## tetragonal ordered Hf$_{0.5}$Ti$_{0.5}$O$_{2}$ in I4$_{1}$/a, tetragonal
DFT (LDA) results
E$_{form}$: -3.72 eV/atom
lab value: HfTiO4 (orthorhombic alpha-PbO2 type, disordered, Pbcn): formation enthalpy -2034 kJ/mol (powder, 298 K, oxide-melt solution calorimetry with tabulated oxide enthalpies)

## orthorhombic O8 Ti3 V1 in Cmmm, orthorhombic, input structure: orthorhombic Cmmm, polymorph 1
DFT (PBE) results
remark: doubtful: it includes the strain energy of another functional's geometry
E$_{form}$: -2.83 eV/atom

## tetragonal Ni1 Sb2 Tl1 in P$\bar{4}$m2, tetragonal
revPBE results
E$_{form}$: 0.08 eV/atom

## P1 Pb1 Te3, 2D form
DFT (PBEsol) results
E$_{form}$: -0.03 eV/atom

## In2GeSiO7 in Cm
DFT (PBEsol) results
E$_{form}$: -1.99 eV/atom

## rhombohedral N1 Na2 O6 Ta1 in R32, rhombohedral
DFT (PBE) results
remark: doubtful: it includes the strain energy of another functional's geometry
E$_{form}$: -1.32 eV/atom

## tetragonal Al4 Cu1 Pd1 in P4/mmm, tetragonal
DFT (PBEsol) results
remark: doubtful: it includes the strain energy of another functional's geometry
E$_{form}$: -0.26 eV/atom

## monoclinic Ge1 Ir1 Ni3 Si3 in Pm, monoclinic
MACE-MPA-0 (machine-learned potential) results
E$_{form}$: -0.50 eV/atom

## orthorhombic Hf1 O8 Sn3 in Immm, orthorhombic
DFT (PBE) results
E$_{form}$: -2.11 eV/atom

## HfZr3S8 in Cmmm
DFT (PBEsol) results
E$_{form}$: -1.34 eV/atom

## MgZnO2 in P3m1, P3m1 order with 33% unlike pairs
DFT (PBEsol) results
E$_{form}$: -2.10 eV/atom

## rhombohedral Bi1 O2 Rb1 in R$\bar{3}$m, rhombohedral
PBE+D3(BJ) results
remark: doubtful: it includes the strain energy of another functional's geometry
E$_{form}$: -1.34 eV/atom